DFT results

crystal & symmetry & case & theory & remark & result & measured \\
\hline
Al2NbTi3N2 & P3m1, no. 156 & - & HSE06 & - & density of states within about 0.2 eV of the Fermi level 0.339 states/eV per atom & - \\
Ru2CaS2O4 & C2, no. 5 & - & HSE12 & doubtful & largest spin moment on one atom 2.021 μB & - \\
Mg2Ba2As2O & I4/mmm, no. 139 & - & MACE-MPA-0 (machine-learned potential) & - & volume 23.9 Å³ per atom & - \\
Zn4Mg3Se7 & R3m, no. 160 & - & PBEsol & - & volume 23.9 Å³ per atom & - \\
In2Sc4Y2PN & I4/mmm, no. 139 & - & SevenNet-l3i5 (machine-learned potential) & - & highest zone-centre vibration of the computed cell 476.6 cm⁻¹ & - \\
PtY2P & Amm2, no. 38 & - & PBEsol & without LO-TO splitting & highest zone-center phonon 250 cm⁻¹ & - \\
Au2Cs3Br & P4/mmm, no. 123 & - & HSE06 & - & calculated band gap 2.02 eV & - \\
Sc2CaSrP2O2 & Pm, no. 6 & - & LDA & - & electron effective mass 1.02 electron masses & - \\
Si3C & Pmn2_1, no. 31 & -1% biaxial strain in the (100) plane & PBEsol & - & density of states within about 0.2 eV of the Fermi level 0.101 states/eV per atom; energy relative to the unstrained cell 2.405 meV/atom; mean in-plane stress, positive in tension -2.977 GPa & - \\
Ga3AlP2Sb2 & P3m1 & - & PBEsol & - & volume 24.2 Å³ per atom & - \\
CuCeGe & P6_3/mmc, no. 194 & +1.6% biaxial strain in the (0001) plane, other dimensions held & HSE06 & - & magnetic moment 0.34 μB per atom & unstrained CuCeGe (P63/mmc): saturation moment per atom 0.4 μB (powder, 4.2 K, magnetization to 35 T extrapolated to zero field) \\
Mg2Ta2O7 & Fd-3m & - & r2SCAN+D3(BJ)-ATM & without LO-TO splitting & highest zone-center phonon 962 cm⁻¹ & - \\
Ca6S5Se & C2/m, no. 12 & -2% uniaxial strain along [100] & HSE06 & - & calculated smallest direct gap 3.897 eV & - \\
β-beryllium monoxide & - & +1% uniaxial strain along [110] & HSE06 & - & lowest optical phonon at the zone centre (negative if imaginary) 195.0 cm⁻¹ & - \\
Zr3STe5 & P3m1 & - & rVV10 & without LO-TO splitting & highest zone-center phonon 261 cm⁻¹ & - \\
MoZn2Al & P4/mmm & +1.5% shear strain between [100] and [001] & r2SCAN & - & lowest optical phonon at the zone centre (negative if imaginary) 169.1 cm⁻¹ & - \\
GaAgMg2Te4 & I-42m, no. 121 & - & LDA & - & hole mass (harmonic mean over directions) 0.285 m_e; shear modulus (Hill average) 14.66 GPa; Young's modulus (Hill average) 39.71 GPa; elastic constant C11 57.85 GPa; elastic constant C12 40.24 GPa & - \\
SrBa2Si6 & R-3, no. 148 & - & r2SCAN & - & formation energy -0.41 eV per atom & - \\
GaIn3N3Sb & Cm, no. 8 & - & SevenNet-0 (machine-learned potential) & - & highest zone-centre vibration of the computed cell 516.5 cm⁻¹ & - \\
aluminum(III) oxide & R3m, no. 160 & +1.5% biaxial strain in the (0001) plane & PET-MAD-S 1.6 (machine-learned potential) & - & mean lattice thermal conductivity at 300 K 13.63 W/(m K); lattice thermal conductivity across the c axis at 300 K 12.62 W/(m K); lattice thermal conductivity along the c axis at 300 K 15.67 W/(m K); mean lattice thermal conductivity at 300 K with a single isotope of each element 13.64 W/(m K) & Al2O3 (α, corundum, R-3c): thermal conductivity 33 W/(m K) (single crystal, along c, undoped); unstrained Al2O3 (alumina): thermal conductivity 35 W/(m K); unstrained Al2O3 (corundum, R-3c): thermal conductivity 0.3 W/(cm K) (in the basal plane, 298 K) \\
Mg2AgAlSe4 & I-42m & +2.4% biaxial strain in the (001) plane, other dimensions held & PBEsol & - & static dielectric constant 8.6 & - \\
Zr2TiN & Immm, no. 71 & - & rev-vdW-DF2 & - & calculated band gap 0.00 eV & - \\
IrLiK2Br6 & P-3m1, no. 164 & - & PBEsol & - & elastic constant C44 0.44 GPa & - \\
MoCr3W2 & Amm2, no. 38 & - & r2SCAN & - & lattice constant a 4.261 Å; lattice constant b 4.263 Å; lattice constant c 9.044 Å; density 12.53 g/cm³; mean distance to the nearest neighbour 2.581 Å & - \\
Hf2ScB6 & P6/mmm, no. 191 & - & HSE06 & - & density of states within about 0.2 eV of the Fermi level 0.135 states/eV per atom & - \\
Pr2LiO3H & Immm, no. 71 & - & mBEEF & - & magnetic moment 0.57 μB per atom & - \\
PtLi2H4 & I4/mmm, no. 139 & - & HSE06 & - & density 5.379 g/cm³; mean distance to the nearest neighbour 1.806 Å; lattice constant a 4.783 Å; lattice constant c 5.748 Å; mean distance from the Li site to its 8 nearest neighbours 2.220 Å & - \\
HgLi2Br4 & I-42m, no. 121 & - & LDA & - & calculated band gap 2.31 eV & - \\
Hf3S2Se3Te & P3m1, no. 156 & -1.6% biaxial strain in the (0001) plane & r2SCAN+D3(BJ) & - & density of states within about 0.2 eV of the Fermi level 0.168 states/eV per atom; energy relative to the unstrained cell 5.952 meV/atom; mean in-plane stress, positive in tension -2.257 GPa & - \\
CdLi2SiSeSTe2 & Cm, no. 8 & - & TASK & - & electron effective mass 0.30 electron masses & - \\
titanium(IV) oxide & R3m, no. 160 & - & r2SCAN+D3(BJ) & - & volume 11.3 Å³ per atom & TiO2 (P42/mnm): volume 10.38 Å³/atom (diffraction) \\
GaIn5As3Sb3 & P3m1, no. 156 & - & BEEF-vdW & doubtful: it includes the strain energy of another functional's geometry & formation energy -0.12 eV per atom & - \\